## CdHg3S4 (space group Amm2, orthorhombic)
PBEsol results
shear modulus (Hill average): 15.95 GPa
Young's modulus (Hill average): 43.98 GPa
Poisson's ratio (Hill average): 0.379
longitudinal speed of sound in a polycrystal: 3.443 km/s
transverse speed of sound in a polycrystal: 1.520 km/s
elastic Debye temperature: 173.9 K

## TiSi2O6 (space group C222, orthorhombic), at 5 GPa
r²SCAN results
lattice constant a: 5.068 Å
lattice constant b: 9.223 Å
lattice constant c: 5.762 Å
density: 2.466 g/cm³
mean distance to the nearest neighbour: 1.621 Å
mean distance from the Ti site to its 4 nearest neighbours: 1.788 Å

## WMo3O12 (space group Cm, monoclinic)
SOGGA11 results
remark: doubtful
hole mass (harmonic mean over directions): 1.944 m_e

## RaMgSbH (space group P3m1)
PBEsol results
electron effective mass: 0.25 m_e

## GaCrZrC (space group P3m1, trigonal)
r²SCAN+rVV10 results
volume: 14 Å³/atom

## HfRb4Te4 (space group I-42m, tetragonal)
r²SCAN results
electron effective mass: 0.76 m_e

## As4SeS (space group P-3m1, trigonal)
rVV10 results
formation energy: 0.0 eV/atom

## InN (space group R3m, rhombohedral)
r²SCANh results
theoretical band gap: 0.4 eV
measured: InN (phase not stated): band gap = 0.7 eV (298 K, low doping, approximate)

## TiGeO4 (space group Cmmm, orthorhombic)
PBEsol0 results
theoretical smallest direct gap: 3.415 eV

## cubic MoSrO3
HSE06 results
density of states within about 0.2 eV of the Fermi level: 0.287 states/eV per atom
shear modulus (Hill average): 94.30 GPa
Young's modulus (Hill average): 245.9 GPa
elastic constant C11: 398.4 GPa
elastic constant C12: 114.4 GPa
elastic constant C44: 71.29 GPa
measured: shear modulus = 70 GPa (cubic perovskite)

## AlGa3NSb3 (space group R3m, rhombohedral)
r²SCAN results
formation energy: 0.1 eV/atom

## In2Al4As5Bi (space group P3m1, trigonal), -2.25% biaxial strain in the (0001) plane
r²SCANh results
theoretical band gap: 0.6 eV

## Ag2BeSiTe4 (space group I-42m, tetragonal)
mBEEF results
volume: 28 Å³/atom

## Sc2Y5LaO12 (space group P1, triclinic), at 9 GPa
PBEsol results
volume: 13 Å³/atom

## ZnSnMg2O4 (space group P2/m, monoclinic)
PBEsol results
remark: doubtful
hole mass (harmonic mean over directions): 0.858 m_e

## wolframite-type VInO4, +1.6% biaxial strain in the (001) plane
r²SCAN results
remark: doubtful
electron effective mass: 2.21 m_e

## Nb4Zr (space group C2/m, monoclinic)
r²SCAN results
density of states within about 0.2 eV of the Fermi level: 1.492 states/eV per atom
shear modulus (Hill average): 20.69 GPa
Young's modulus (Hill average): 59.32 GPa
Poisson's ratio (Hill average): 0.434
longitudinal speed of sound in a polycrystal: 4.661 km/s
transverse speed of sound in a polycrystal: 1.595 km/s

## Pt6MoCr (space group P-6m2, hexagonal)
r²SCAN results
elastic Debye temperature: 294.7 K

## AgNaS (space group Cmme, orthorhombic)
r²SCAN results
electron effective mass: 0.37 m_e

## TiNiAl6 (space group C2)
PBEsol results
volume: 15 Å³/atom

## t-HfO2, +0.8% uniaxial strain along [110]
AK13 results
remark: doubtful
hole mass (harmonic mean over directions): 1.770 m_e

## HgCdSSe (space group P3m1, trigonal), -2.4% biaxial strain in the (0001) plane, other dimensions held
r²SCAN results
mean distance to the nearest neighbour: 2.549 Å
shortest distance from S to its first shell of neighbours: 2.522 Å
longest distance from S to its first shell of neighbours: 2.530 Å

## CaPb3Ge2O8 (space group C2), -1% uniaxial strain along [010]
r²SCAN+SOC results
theoretical smallest direct gap: 3.189 eV

## C4H7BrINTe2 (space group Cc, monoclinic), +2% uniaxial strain along [001], other dimensions held
HSE06 results
remark: doubtful: a control may not isolate what it is meant to, or may not be quite as described
theoretical smallest direct gap: 2.808 eV
hole mass (harmonic mean over directions): 2.406 m_e

## PdCoAs (space group P4/nmm, tetragonal)
LDA results
density of states within about 0.2 eV of the Fermi level: 0.211 states/eV per atom

## NiCoFe14 (space group I4/mmm, tetragonal), +1% biaxial strain in the (001) plane
PBEsol results
density of states within about 0.4 eV of the Fermi level: 0.927 states/eV per atom
spin polarisation near the Fermi level: 4.52 %
largest spin moment on one atom: 2.438 μB
energy relative to the unstrained cell: 1.532 meV/atom
mean in-plane stress, positive in tension: 2.605 GPa

## C6H7FO3 (space group P1), at 1 GPa
r²SCAN+rVV10 results
remark: doubtful
hole mass (harmonic mean over directions): 6.479 m_e

## MgCr3VTe8 (space group R3m)
mTASK results
magnetic moment: 0.7 μB/atom

## 8H-SiC, +1.8% shear strain between [11-20] and [1-100]
G0W0+BSE results
median energy of the optical transitions: 7.440 eV

## Y3Pd2Cd4 (space group C2/m)
PET-OMAD-S (machine-learned potential) results
lowest optical phonon at the zone centre (negative if imaginary): 46.56 cm⁻¹

## PtZr4Si4 (space group C2/m, monoclinic)
PBEsol results
theoretical band gap: 0.0 eV

## β-PbO
HSE06+D3 results
lattice constant a: 6.046 Å
lattice constant b: 5.646 Å
lattice constant c: 4.703 Å
density: 9.233 g/cm³
mean distance to the nearest neighbour: 2.219 Å
shortest distance from Pb to its first shell of neighbours: 2.219 Å
measured: a = 5.489, b = 5.891, c = 4.775 Å (diffraction, on the paper's own axes), density = 9640 kg/m³ (yellow, 298 K)